Simulation summary

rutile GeO2 (space group P42/mnm), (100) surface, 11.2 Å film
functional: WC
computed band gap: 1.7 eV
experimental value: bulk GeO2 (rutile, P42/mnm): band gap 4.68 eV (10 K, optical absorption)

L12 LaPd3 (space group Pm-3m), (111) surface, 7.2 Å film
functional: r²SCAN
average DOS within approximately ±0.2 eV of the Fermi level: 0.417 states/eV per atom

ZrTiSi₂ (space group Pmn2₁), (010) surface plane, 20.1-Å-thick slab
functional: PBE
work function Φ: 2.6 eV

InCoO₃ (space group P6₃/mmc), Zn at the Co position, 1 out of 6
functional: PBE
average DOS within approximately ±0.4 eV of the Fermi level: 0.556 states/eV per atom
spin polarization around the Fermi energy: -63.00 %
net magnetic moment of the simulation cell (spin only): 8.464 Bohr magnetons
maximum site-projected spin moment: 1.442 Bohr magnetons

rock-salt NaCl (space group Fm3̄m), (110) surface plane, 11.9-Å-thick slab
functional: HSE06@PBE
electron affinity χ: 1.6 eV
experimental value: NaCl (rock salt, Fm-3m): electron affinity 0.5 eV (single crystal, from lowering of Na work function at Na colloids in NaCl, photoconductivity versus photoemission threshold)

NbVCO (space group R3m), P at the C position, 14.3% P-doped
functional: revTPSS
average DOS within approximately ±0.4 eV of the Fermi level: 0.503 states/eV per atom

Hf2ZrTa3N6 (space group P3m1)
functional: LAK
average DOS within approximately ±0.4 eV of the Fermi level: 0.284 states/eV per atom

PbGeSSe (space group Pmn2₁), (110) surface plane, 7.6-Å-thick slab
functional: MS2
computed smallest direct gap: 1.027 eV

Sc3Al2N5 (space group Immm), (001) surface, 7.6 Å film
functional: SCAN
electron affinity χ: 2.6 eV

Zn₈S₇Se (space group P3m1), Cl at the S position (site 2 of 7), 4.76% Cl-doped
functional: PBEsol
length of lattice vector a: 3.832 Å
c lattice constant: 25.07 Å
mean dopant-site bond length (CN = 4): 2.530 Å
atomic volume change ΔΩ/Ω0: 1.596 %

fcc Co, (110) surface plane, 7.5-Å-thick slab
functional: LDA
computed band gap: 0.0 eV
experimental value: bulk Co (A1, Fm-3m): band gap 0 eV (metallic, no gap)

Mg₂PCl (space group P6̄m2), (112̄0) surface plane, 11.2-Å-thick slab
functional: PBEsol
electron affinity χ: 3.5 eV

NbWAlC (space group P-6m2), neutral Al vacancy (next to 6 Al and 6 Nb), 32-atom cell
functional: r²SCAN
average outward displacement of the defect's nearest neighbors: -0.011 Å
maximum host-atom displacement Δr_max: 0.082 Å

Ti₂Sn₂MoSe₁₀ (space group C2)
functional: LDA
average DOS within approximately ±0.4 eV of the Fermi level: 0.487 states/eV per atom

Cu, (110) film, about 9 Å thick, with nickel in place of the outermost copper
functional: LDA
spin polarization around the Fermi energy: -40.31 %
maximum site-projected spin moment: 0.265 Bohr magnetons

Mn2AlB2 MAB phase (space group Cmmm), Br substituting for B, 1 in 10
functional: PBE
length of lattice vector a: 2.912 Å
b: 12.44 Å
c lattice constant: 2.836 Å
mean dopant-site bond length (CN = 2): 2.213 Å
atomic volume change ΔΩ/Ω0: 13.41 %